{"formula": "AuCuSb", "sg": "P213, No. 198", "xc": "PBEsol", "computed energy gap [eV]": 0.00}
{"formula": "Ni5GeSi", "sg": "P4/mmm, No. 123", "case": "-1% (110) biaxial strain", "xc": "r2SCAN", "volume [Å³/atom]": 11.4}
{"formula": "UHg2", "sg": "P6/mmm, No. 191", "lab value": "volume = 23.00 Å³/atom (diffraction)", "xc": "LDA", "volume [Å³/atom]": 21.2}
{"formula": "ZrMnCoSn", "sg": "F-43m", "xc": "PBEsol", "B_0 [GPa]": 182}
{"formula": "RaMoF6", "sg": "R-3m", "case": "+2% biaxial strain in the (11-20) plane, other dimensions held", "xc": "r²SCANh", "total magnetic moment per atom [μ_B/atom]": 0.25}
{"formula": "ordered Cd0.5Hg0.5S0.5Te0.5", "sg": "P3m1, No. 156", "case": "+1% (11-20) biaxial strain", "xc": "LDA", "volume [Å³/atom]": 29.3}
{"formula": "Cs2WF5", "sg": "P4/mmm", "xc": "MS1", "remark": "doubtful: a missing or small moment may come from starting with too little spin, or none", "computed energy gap [eV]": 0.00}
{"formula": "ordered ScCo2Mg0.5Zn0.5", "sg": "Amm2, No. 38", "xc": "PBEsol", "a-axis length [angstrom]": 4.248, "unit-cell parameter b [angstrom]": 5.913, "unit-cell parameter c [angstrom]": 8.412, "calculated density [g/cm^3]": 6.528, "average nearest-neighbor distance [angstrom]": 2.522}
{"formula": "PbHgSeTe", "sg": "P3m1", "xc": "PBEsol", "formation energy per atom [eV per atom]": -0.14}
{"formula": "scheelite-type NaO4I", "sg": "I41/a", "case": "-1% biaxial strain in the (001) plane", "lab value": "unstrained NaO4I (scheelite type, I41/a): a = 5.32, c = 11.93 Å; unstrained NaO4I (tetragonal, I41/a): density = 4.12 g/cm³ (single crystal)", "xc": "PBEsol", "a-axis length [angstrom]": 5.287, "unit-cell parameter c [angstrom]": 11.82, "calculated density [g/cm^3]": 4.302, "average nearest-neighbor distance [angstrom]": 1.907, "shortest Na–neighbor distance in the first coordination shell [angstrom]": 2.481, "longest Na bond length in the first coordination shell [angstrom]": 2.558}
{"formula": "Pb2ScBiO6", "sg": "Fm-3m, No. 225", "case": "same cell size and shape as Ba2ScBiO6", "xc": "HSE06", "average nearest-neighbor distance [angstrom]": 2.257, "mean bond length between the Pb site and its 12 nearest neighbours [angstrom]": 2.957}
{"formula": "Ag2MnF6", "sg": "C2/m, No. 12", "xc": "PBEsol", "a-axis length [angstrom]": 5.453, "unit-cell parameter b [angstrom]": 9.185, "unit-cell parameter c [angstrom]": 4.846, "calculated density [g/cm^3]": 5.265, "average nearest-neighbor distance [angstrom]": 1.946, "angle β between the conventional lattice vectors a and c [deg]": 91.57}
{"formula": "Ca4Se3", "sg": "R-3m, No. 166", "xc": "r2SCAN", "C33 [GPa]": 78.66, "C44 [GPa]": 21.62, "Poisson's ratio ν_H in the Hill approximation": 0.245, "aggregate compressional wave velocity V_P [km/s]": 4.750, "transverse wave speed c_T in a polycrystalline solid [km/s]": 2.760, "Debye temperature from elastic constants [K]": 296.8}
{"formula": "CuAg3Hg2Si2S8", "sg": "P1", "case": "at 1.5 GPa", "xc": "PBEsol", "hole effective mass (harmonic mean over directions) [mₑ]": 0.505}
{"formula": "ordered In0.2Ga0.4Al0.4P", "sg": "I-4m2, No. 119", "case": "-3% (001) biaxial strain", "xc": "PBEsol", "a-axis length [angstrom]": 3.796, "unit-cell parameter c [angstrom]": 28.54, "calculated density [g/cm^3]": 3.739, "average nearest-neighbor distance [angstrom]": 2.358, "shortest Al–neighbor distance in the first coordination shell [angstrom]": 2.352, "longest Al bond length in the first coordination shell [angstrom]": 2.354}
{"formula": "Ba3La6CoCu2", "sg": "P-31m, No. 162", "xc": "PBEsol", "computed energy gap [eV]": 0.00}
{"formula": "PdTe5", "sg": "C2/m, No. 12", "case": "+2% (001) biaxial strain", "xc": "WC", "density of states within about 0.2 eV of the Fermi energy [states/eV per atom]": 0.170}
{"formula": "ordered Ta0.5Nb0.5O2", "sg": "Pmn21, No. 31", "xc": "PBEsol", "volume [Å³/atom]": 11.7}
{"formula": "Mg2SnO4", "sg": "Cmc21, No. 36", "xc": "revTPSS", "computed energy gap [eV]": 2.77}
{"formula": "Ce2GeCl2", "sg": "P-3m1, No. 164", "case": "at 4 GPa", "xc": "HSE06+D3(BJ)", "total magnetic moment per atom [μ_B/atom]": 0.40}
{"formula": "Tl2GeClBr5", "sg": "I4mm, No. 107", "xc": "CAM-B3LYP", "computed lowest direct band-gap energy E_dir [eV]": 4.683}
{"formula": "ordered LaGe0.25Si0.75", "sg": "Pmm2, No. 25", "case": "+1.5% (001) biaxial strain", "xc": "HISS", "volume [Å³/atom]": 26.6}
{"formula": "C7H9NO2Se", "sg": "P1, No. 1", "xc": "HSE06+D3", "a-axis length [angstrom]": 5.170, "unit-cell parameter b [angstrom]": 8.330, "unit-cell parameter c [angstrom]": 9.889, "calculated density [g/cm^3]": 1.817, "average nearest-neighbor distance [angstrom]": 1.186, "shortest N–neighbor distance in the first coordination shell [angstrom]": 1.022}
{"formula": "CsK2Cr3Te6", "sg": "C2/m, No. 12", "case": "AFM, alternating (100) planes", "xc": "optPBE-vdW", "remark": "doubtful: it includes the strain energy of another functional's geometry", "ΔE vs. ferromagnetic start [meV per Cr atom]": 72.00}